DFT results

Compound	Symmetry	System	Functional	Remark	Highest phonon wavenumber at q = 0 (without LO–TO splitting) [1/cm]	lab value
NaBiF6	P312	-	r²SCAN	without LO-TO splitting	561	-
NiMnCo2B2	Fmm2, no. 42	strained +0.75% in shear between [001] and [100]	MACE-MPA-0 (machine-learned potential)	without LO-TO splitting	498	-
Ti2B	R-3m, no. 166	-	PET-OMat-S (machine-learned potential)	without LO-TO splitting	553	-
white tin (tin)	-	+1.5% uniaxial deformation along [100], cell otherwise fixed	HSE	without LO-TO splitting	121	unstrained Sn (β-Sn, I41/amd): highest zone-centre phonon = 132.5 cm⁻¹ (Γ5 mode, neutron scattering)
niobium	Fddd, no. 70	biaxially strained by +1.5% in the (010) plane	GFN1-xTB (tight binding)	without LO-TO splitting	136	-
SnAgCuY2	Amm2, no. 38	under 2 GPa	GGA-PBEsol	without LO-TO splitting	200	-
BiCu3S4	P-43m, no. 215	-	SOGGA	without LO-TO splitting	302	-
Zn3AuSc4	P4/mmm, no. 123	-	PET-MAD-S 1.6 (machine-learned potential)	without LO-TO splitting	233	-
Zn2BaSb	P4mm, no. 99	-	HSE	without LO-TO splitting	160	-
KAgSbCl6	C2	on the lattice of KAgBiCl6	GGA-PBEsol	without LO-TO splitting	243	-
TlVF6	R-3m	-	r²SCAN	without LO-TO splitting	661	-
AlInN2	P-4m2	+1% uniaxial strain along [100]	r2SCAN+D3(BJ)	without LO-TO splitting	648	-
ZnSc6GeN8	P-42m, no. 111	-	PET-OMAD-S (machine-learned potential)	without LO-TO splitting	687	-
AgYSe2	P2/m, no. 10	-	GGA-PBEsol	without LO-TO splitting	206	-
TcRbF6	Fm-3m, no. 225	biaxially strained by +2% in the (110) plane	PET-OMat-S (machine-learned potential)	without LO-TO splitting	625	-
AlLu3C	Pm-3m, no. 221	fixed Y3AlC cell	r²SCAN	without LO-TO splitting	354	-
NaK2RbBr4	P2/m, no. 10	biaxially strained by +3% in the (001) plane	r²SCAN	without LO-TO splitting	142	-
SnAg2Cu	I4/mmm, no. 139	-	PET-MAD-S 1.6 (machine-learned potential)	without LO-TO splitting	158	-
strontium titanate	P21/m, no. 11	-	r²SCAN	without LO-TO splitting	842	SrTiO3 (cubic perovskite, Pm-3m): highest zone-centre phonon = 546 cm⁻¹ (earlier experimental reports)
stannite copper cadmium germanium selenide	I-42m, no. 121	-0.8% uniaxial strain parallel to [100]	GGA-PBEsol	without LO-TO splitting	261	unstrained Cu2CdGeSe4 (Pmn21): highest zone-centre phonon = 277 cm⁻¹ (powder, 295 K, micro-Raman)
CoIrRuW	Pmmm, no. 47	-	SevenNet-0 (machine-learned potential)	without LO-TO splitting	175	-
SrN6	Fddd, no. 70	under 2.5 GPa	r²SCAN	without LO-TO splitting	2202	-
Bi2Ba2O2S3	C2/m, no. 12	biaxially strained by -2.25% in the (100) plane	r²SCAN	without LO-TO splitting	574	-
Ba3SiO	Imma, no. 74	-	GGA-PBEsol	without LO-TO splitting	310	-
InNbHf2C	P4/mmm, no. 123	-	HSE	without LO-TO splitting	654	-
L12 TiIr3	Pm-3m	-	HSE	without LO-TO splitting	205	-
Al2In3P4Sb	R3m, no. 160	biaxially strained by +3% in the (0001) plane	r²SCAN	without LO-TO splitting	431	-
SrCaAg2Ni2Si4	C222	-	MACE-MPA-0 (machine-learned potential)	without LO-TO splitting	367	-
In2Ag2MgSr	P-3m1, no. 164	-	r²SCAN	without LO-TO splitting	186	-
VMoC	P21/m, no. 11	-	GGA-PBEsol	without LO-TO splitting	726	-
B5N2P2As	I-4m2, no. 119	under 2.5 GPa	GFN1-xTB (tight binding)	without LO-TO splitting	919	-
AuRhS2	R-3m	-	SevenNet-l3i5 (machine-learned potential)	without LO-TO splitting	442	-